Computed values

ScPt2Pd (#123)
functional: BEEF-vdW
DOS within ~0.4 eV of E_F: 0.733 states/eV per atom

CoAl3 (#194)
functional: r²SCAN+rVV10
average volume per atom: 13.7 A^3/atom

CaPtF (R-3m)
functional: DFT (PBEsol)
elastic modulus C44: 11.74 GPa
Poisson's ratio (Voigt–Reuss–Hill average): 0.386
aggregate compressional wave velocity V_P: 3.999 km/s
aggregate shear-wave velocity V_S: 1.725 km/s
Debye temperature from elastic constants: 219.5 K

YAlF6 (#225)
functional: PET-MAD-S 1.6+D3(BJ) (machine-learned potential)
average volume per atom: 15.7 A^3/atom

In2GaAs2Sb (P3m1), +1.6% uniaxial strain along [0001], other dimensions held
functional: hybrid DFT (HSE06)
computed E_gap: 0.00 eV

Zr2AgAuZn2 (P-6m2), at 5 GPa
functional: hybrid DFT (HSE06)
DOS within ~0.2 eV of E_F: 0.517 states/eV per atom

Ga6AlAsSb6 (#44), +1% [100] uniaxial strain
functional: hybrid DFT (HSE06)
average volume per atom: 28.2 A^3/atom

Fe2PbO4 (#227)
functional: hybrid DFT (HSE06)
remark: not the ground state
B_0: 151 GPa

Mg2Cd3SSe4 (#160), -1.5% (0001) biaxial strain
functional: DFT (r2SCAN)
strain perpendicular to the (0001) plane: 1.261 %

Ta2Nb3W (#8)
functional: hybrid DFT (HSE06)
B_0: 206 GPa

Nb4CN3 (Cmm2)
functional: SCAN+rVV10
remark: doubtful: it includes the strain energy of another functional's geometry
enthalpy of formation: -1.14 eV per atom

W2SnS3Se3 (Cm), +0.8% biaxial strain in the (001) plane
functional: rVV10
lowest zone-center optical phonon frequency (negative if imaginary): 38.52 cm⁻¹

CuAuSn (F-43m)
functional: DFT (LDA)
DOS within ~0.2 eV of E_F: 0.360 states/eV per atom
Fermi-surface average of v_F: 11.36 10⁵ m/s

BiTeF (#156), +1.6% axial strain along [11-20] at fixed cross-section
functional: HSE06+D3
remark: doubtful: a control may not isolate what it is meant to, or may not be quite as described
computed E_gap: 1.65 eV

CuHf3N4 (#221)
functional: DFT (PBEsol)
DOS within ~0.2 eV of E_F: 0.289 states/eV per atom
Hill shear modulus: 151.1 GPa
VRH Young's modulus: 381.7 GPa
elastic modulus C11: 525.5 GPa
elastic modulus C12: 140.1 GPa
elastic modulus C44: 128.3 GPa

CaAuAgGe2 (#119), same cell size and shape as CaAuCuGe2
functional: r²SCAN+rVV10
DOS within ~0.2 eV of E_F: 0.248 states/eV per atom

Ta4Cr3 (I4/mmm)
functional: DFT (r2SCAN)
remark: without LO-TO splitting
highest optical phonon frequency at Γ: 285 cm⁻¹

CsHO (Cmc21)
functional: DFT (r2SCAN)
distance from H to its farthest first-shell neighbor: 0.971 Å

CaN6 (#70)
functional: RS-DDH
computed E_gap: 6.19 eV

Hf3TiRh4As4 (#215)
functional: PET-OMAD-S (machine-learned potential)
average volume per atom: 17.7 A^3/atom

Cs2BaZn2Se4 (C2/m)
functional: r²SCAN+D3(BJ)
remark: doubtful
harmonic average of the effective mass of holes over crystal directions: 1.017 m₀

Ru2CuAl3 (#65), same cell size and shape as Ru2AuAl3
functional: DFT (PBEsol)
remark: without LO-TO splitting
highest optical phonon frequency at Γ: 358 cm⁻¹

Ag4O3 (#141), same cell size and shape as Cu4O3
functional: DFT (r2SCAN)
mean distance to the closest neighbouring atom: 1.888 Å
average distance from the Ag site to its first coordination shell: 1.903 Å

Ta4GaC2P (#187)
functional: LAK
enthalpy of formation: -0.65 eV per atom

RbNaZn2P2 (#164)
functional: GAM
B_0: 36 GPa

K2ZnZrS4 (#10)
functional: DFT (PBEsol)
enthalpy of formation: -1.26 eV per atom

Pb3SnTe4 (#166)
functional: PET-OMAD-S (machine-learned potential)
Hill shear modulus: 21.12 GPa
VRH Young's modulus: 53.79 GPa
elastic modulus C11: 68.09 GPa
elastic modulus C12: 18.20 GPa
elastic modulus C13: 33.19 GPa
elastic modulus C33: 50.65 GPa

RbCdSbBr3Cl3 (P1)
functional: SOGGA
lowest zone-center optical phonon frequency (negative if imaginary): 23.72 cm⁻¹

DyVO4 (I41/amd)
functional: SOGGA
average volume per atom: 13.1 A^3/atom
expt.: volume = 13.34 Å³/atom (diffraction)

molybdenum trisulfide (#130)
functional: rVV10
maximum phonon frequency at Γ (simulation cell): 532.3 cm⁻¹

bromine pentafluoride (#36), at a pressure of 4.5 GPa
functional: HSE06+D3(BJ)
remark: without LO-TO splitting
highest optical phonon frequency at Γ: 738 cm⁻¹

platinum (#225), +2% [001] uniaxial strain
functional: HISS
average volume per atom: 15.0 A^3/atom
expt.: unstrained Pt (Fm-3m): volume = 15.08 Å³/atom (diffraction)